compound	space group	system	functional	calculated band gap [eV]	experimental value
cubic MnCo₂Ge	Fm-3m	+3% equibiaxial strain in (001)	HSE06	0.0	unstrained MnCo2Ge (L21 Heusler, Fm-3m): band gap = 0 eV (metallic, no gap)
Na2ZnSnSe4	I-42m	-	MS-PBEl	1.9	-
orthorhombic HfZr₅GaSb₂	Amm2	-3% equibiaxial strain in (001)	HISS+SOC	0.0	-
ScGeBiTe₄	-	free-standing 2D crystal, biaxial in-plane strain ε = +0.75%	WC	0.9	-
cubic NbAu₂Zn	Fm-3m	in the unit cell of NbRh₂Zn	LAK	0.0	-
Ge3Si4C3	Cm	+1% biaxial strain in the (100) plane	HSE06	0.0	-
V3Co2Pt	P4/mmm	on the lattice of V3Rh2Pt	r²SCAN	0.0	-
tetragonal MnCoCu₂Te₄	P-42m	-	PBEsol	0.0	-
C10H8I2N2Pt	C2/c	-	HSE06+D3(BJ)	2.5	-
Ge3Sc2Se3Te3	R3m	-	HSE06	0.0	-
rhombohedral TlInB₂O₆	R-3	-2% equibiaxial strain in (11-20)	r²SCAN	2.2	-
trigonal SnGeTe₃	P-31m	-1% equibiaxial strain in (0001)	r²SCAN+rVV10	0.0	-
monoclinic Ni₁₀HgAu	C2/m	shear strain of +2.25% between the [010] and [100] directions	HSE06	0.0	-
tetragonal La₂CuO₄	I4/mmm	in the unit cell of Nd₂CuO₄	PBEsol	0.0	-
LaCuF6	R-3	-	r²SCAN	1.9	-
triclinic C₂₄H₁₂Cl₄N₄O₂S₈	P-1	pressure: 3 GPa	HSE06+D3(BJ)	0.0	-